{"formula": "molybdenum fluoride Mo2F5", "sg": "No. 15", "xc": "PBE", "remark": "not the ground state", "maximum site-projected spin moment [μB]": 3.603}
{"formula": "titanium niobium nitride Ti3Nb2N5", "sg": "No. 166", "case": "+0.8% biaxial strain in the (10-10) plane", "xc": "PBEsol", "a-axis length [angstrom]": 2.998, "lattice parameter c [angstrom]": 37.82, "crystallographic density Dx [g/cm^3]": 6.715, "mean NN distance [angstrom]": 2.128, "minimum distance from N to its nearest neighbors [angstrom]": 2.093, "largest N–ligand distance in the first coordination shell [angstrom]": 2.205}
{"formula": "anatase TiO2", "sg": "I41/amd", "case": "-1.2% uniaxial strain along [001]", "xc": "PET-MAD-S 1.6 (machine-learned potential)", "atomic volume [Å3/atom]": 11.3, "measured": "unstrained TiO2 (I41/amd): volume 11.36 Å³/atom (diffraction)"}
{"formula": "aluminum gallium oxide Al3GaO6", "sg": "No. 148", "case": "R-3 order with 50% unlike pairs", "xc": "LAK", "remark": "doubtful: it includes the strain energy of another functional's geometry", "total energy with respect to the R3-ordered phase [meV per atom]": 3.678}
{"formula": "hafnium titanium selenide HfTi4Se10", "sg": "No. 164", "xc": "PBE", "near-Fermi-level density of states (DOS, window half-width ≈ 0.4 eV) [states/eV per atom]": 0.292}
{"formula": "Ca3CSe", "sg": "No. 221", "xc": "PBEsol", "remark": "doubtful", "longitudinal wave velocity of the polycrystalline aggregate [km/s]": 5.905, "transverse acoustic velocity vT in polycrystalline form [km/s]": 3.686, "ΘD (elastic) [K]": 422.7}
{"formula": "Ga2TeSe", "sg": "No. 160", "case": "at 8 GPa", "xc": "PBE+D3(BJ)", "a-axis length [angstrom]": 3.773, "lattice parameter c [angstrom]": 22.57, "crystallographic density Dx [g/cm^3]": 6.195, "mean NN distance [angstrom]": 2.439, "minimum distance from Te to its nearest neighbors [angstrom]": 2.566, "largest Te–ligand distance in the first coordination shell [angstrom]": 2.566}
{"formula": "lead strontium titanium oxide PbSrTi2O6", "sg": "No. 38", "xc": "PBE", "heat of formation [eV/atom]": -2.72}
{"formula": "potassium scandium fluoride KScF4", "sg": "No. 119", "xc": "PBE+SOC", "remark": "doubtful: it includes the strain energy of another functional's geometry", "heat of formation [eV/atom]": -3.61}
{"formula": "tin germanide SnGe", "sg": "No. 166", "xc": "r2SCAN+rVV10", "density of states at the Fermi energy [states/eV per atom]": 0.149}
{"formula": "lead hafnium titanium oxide Pb2HfTiO6", "sg": "No. 25", "xc": "PBE", "remark": "doubtful", "electron band mass [m₀]": 1.10}
{"formula": "hafnium zirconium tantalum silicide Hf4ZrTa5Si6", "sg": "No. 143", "xc": "PBEsol", "near-Fermi-level density of states (DOS, window half-width ≈ 0.4 eV) [states/eV per atom]": 0.675}
{"formula": "barium calcium ruthenium oxide BaCaRu2O6", "sg": "No. 123", "case": "on the lattice of BaPbRu2O6", "xc": "PBE", "net magnetic moment μ [μ_B/atom]": 0.35}
{"formula": "NiAl", "sg": "C2/m", "case": "+2% biaxial strain in the (010) plane", "xc": "PET-MAD-S 1.6 (machine-learned potential)", "atomic volume [Å3/atom]": 12.5, "measured": "unstrained NiAl (Pm-3m): volume 11.96 Å³/atom (diffraction)"}
{"formula": "Pb2SnO3", "sg": "P21/m", "case": "-1.2% uniaxial strain along [100]", "xc": "rev-vdW-DF2", "atomic volume [Å3/atom]": 19.5}
{"formula": "potassium tantalum niobium oxide K2TaNbO6", "sg": "No. 123", "case": "+4.5% uniaxial strain along [100]", "xc": "r2SCAN+SOC", "atomic volume [Å3/atom]": 13.1}
{"formula": "lanthanum yttrium gallium oxide LaYGa2O6", "sg": "No. 155", "case": "at 10 GPa", "xc": "PBE", "a-axis length [angstrom]": 5.458, "lattice parameter c [angstrom]": 13.00, "crystallographic density Dx [g/cm^3]": 6.880, "mean NN distance [angstrom]": 2.026, "minimum distance from Ga to its nearest neighbors [angstrom]": 1.952, "largest Ga–ligand distance in the first coordination shell [angstrom]": 1.975}
{"formula": "tantalum niobium nitride TaNbN", "sg": "No. 156", "case": "+0.5% uniaxial strain along [0001]", "xc": "RPBE", "near-Fermi-level density of states (DOS, window half-width ≈ 0.2 eV) [states/eV per atom]": 0.384, "average band velocity magnitude at EF [10⁵ m/s]": 6.372}
{"formula": "CaZn2CdO4", "sg": "Pm", "xc": "SevenNet-0 (machine-learned potential)", "Hill shear modulus [GPa]": 21.56, "modulus of elasticity (Hill average) [GPa]": 59.43, "Voigt-Reuss-Hill Poisson ratio ν_VRH": 0.378, "longitudinal wave velocity of the polycrystalline aggregate [km/s]": 4.698, "transverse acoustic velocity vT in polycrystalline form [km/s]": 2.078, "ΘD (elastic) [K]": 286.8}
{"formula": "Cu2HgSiSe4", "sg": "No. 82", "xc": "MACE-MPA-0+D3(BJ) (machine-learned potential)", "elastic stiffness constant C44 [GPa]": 24.77, "Voigt-Reuss-Hill Poisson ratio ν_VRH": 0.371, "longitudinal wave velocity of the polycrystalline aggregate [km/s]": 3.795, "transverse acoustic velocity vT in polycrystalline form [km/s]": 1.719, "ΘD (elastic) [K]": 204.5}
{"formula": "Na3ClI2", "sg": "No. 164", "case": "+1.5% biaxial strain in the (0001) plane", "xc": "HSE06@PBE", "computed min. direct gap [eV]": 4.232}
{"formula": "GeSiCSn", "sg": "No. 160", "case": "+2% uniaxial strain along [0001]", "xc": "PBEsol", "near-Fermi-level density of states (DOS, window half-width ≈ 0.2 eV) [states/eV per atom]": 0.067, "ΔE vs. the undeformed cell [meV per atom]": 4.615, "σ_uniaxial (tensile > 0) [GPa]": 4.006}
{"formula": "zinc blende ZnS", "sg": "No. 216", "case": "-3.6% biaxial strain in the (001) plane, other dimensions held", "xc": "PET-OMat-S (machine-learned potential)", "ΔE vs. the undeformed cell [meV per atom]": 27.00, "mean in-plane stress σ∥ (positive = tensile) [GPa]": -6.444}
{"formula": "CSi2", "sg": "C2/m", "xc": "PBE", "mean C-site bond distance (CN = 4) [angstrom]": 1.855}